Computed values

Calculations on the (101̄0) surface plane of Re₂C in P6₃/mmc, hexagonal (film thickness 5.0 Å) with r2SCAN yield a computed bandgap energy of 0.0 eV.
With LAK, we obtain for a sheet of Bi2Sb2Te5Se (remark: doubtful) an E_vac − E_VBM of 5.4 eV.
Calculations on a neutral O vacancy (5-fold site) in Ba3Mn2O8 in R-3m (26-atom cell) with r2SCAN (remark: doubtful: two programs disagree under PBEsol) yield a largest single-site spin moment (m_max) of 3.250 Bohr magnetons.
With PBE, we obtain for the (112̄0) surface plane of Al₂MgN₂ in R3̄m, rhombohedral (film thickness 6.1 Å) an E_vac − E_VBM of 4.0 eV.
Calculations on the (111) surface plane of FeSr₂H₆ in Fm3̄m, cubic (film thickness 12.9 Å) with PBEsol (remark: doubtful) yield a computed smallest direct gap of 1.258 eV.
Calculations on the (11-20) surface of TaSiC2 in R3m (8.0 Å film) with PBEsol yield a mean distance to the closest neighbouring atom of 1.901 Å, a z_max − z_min of the slab's atomic positions of 6.527 Å and a minimum interatomic distance of 1.807 Å.
Calculations on a thin film exposing the (001) face of LuScO₃ (ca. 12 Å thick, in the ordered crystal's own setting, outermost O sites occupied by Se) with revTPSS yield an E_vac − E_VBM of 4.9 eV.
With PET-OMAD-S+D3(BJ) (machine-learned potential), we obtain for an ultrathin sheet of ordered AlSe₀.₅S₀.₅ in P3̄m1, trigonal (2 monolayers) a cleaving energy of 0.4 J/m².
In the lab, CdCsBr3 (P63mc) shows a volume of 34.87 Å³/atom (293 K, diffraction). With PBEsol, we obtain for hexagonal CdCsBr₃ an atomic volume of 34 A^3/atom.
With PBE, we obtain for a neutral selenium monovacancy (2-fold site) in FeCsSe₂ in Immm, orthorhombic (32-site supercell, all Δμ = 0 relative to the elemental phases) a ΔEf of 1.8 eV.
With PBEsol, we obtain for CaLiH₃ in Pm3̄m, cubic (remark: doubtful) a static dielectric constant κ of 22.
With PBE, we obtain for Sn substituting for In in InAl2N3 in P21 (1 in 4) a computed largest gap near EF of 1.368 eV and a computed ε(lowest unoccupied) − ε(highest occupied) of 0.000 eV.
With PW91, we obtain for the (010) surface plane of GaInAsP in Pmc2₁, orthorhombic (film thickness 21.5 Å) (remark: doubtful: it includes the strain energy of another functional's geometry) a surface energy per unit area of 0.5 J/m².
With PBEsol, we obtain for a neutral native gallium interstitial in Ga₃Pt₂ in P3̄m1, trigonal (supercell size: 30 atoms) a DOS within ~0.4 eV of EF of 0.239 states/eV per atom.
Calculations on LuY₂Bi₃O₉ in P31m, trigonal with PBE yield an atomic volume of 15 A^3/atom.
With PET-OMAD-S (machine-learned potential), we obtain for the (112̄0) surface plane of Pd₂Ir₂GeSi in P3m1, trigonal (film thickness 8.2 Å) a surface energy per unit area of 1.6 J/m².
With LDA, we obtain for the (001) surface plane of NiCo₂Si₆ in Immm, orthorhombic (film thickness 16.8 Å) a surface energy per unit area of 2.0 J/m².
With r2SCAN, we obtain for a neutral Li interstitial in beta-MoSi2 in P6222 (27-atom cell, Si-rich) a ΔEf of 4.9 eV.
Calculations on the (110) surface of MgAg2La in Fm-3m (10.1 Å film) with PBE yield a WF of 2.7 eV.
Calculations on the (100) surface of orthorhombic ZnSiN2 in Pna21 (5.2 Å film) with PBEsol yield an E_vac − E_CBM of 3.3 eV.
With PBE, we obtain for the (10-11) surface of R8 Si in R-3 (15.1 Å film, hydrogen-capped) an E_vac − E_VBM of 4.2 eV.
With EAM (force field), we obtain for MoW₂Ta₂ in I4mm, tetragonal an elastic stiffness constant C44 of 117.5 GPa, a Voigt-Reuss-Hill Poisson ratio ν_VRH of 0.309, a longitudinal wave velocity of the polycrystalline aggregate of 4.832 km s⁻¹, a vt (polycrystal) of 2.542 km s⁻¹ and a Debye temperature (elastic) of 331.9 K.
Calculations on a neutral Ge vacancy (6-fold site) in Ge5SiN8 in R-3m (28-atom cell, from the pure elements) with PBEsol yield a ΔEf of 7.6 eV.
With PW91, we obtain for a neutral Ru-on-Ta antisite in TaRuN in P4/nmm (24-atom cell) a DOS within ~0.4 eV of EF of 0.736 states/eV per atom.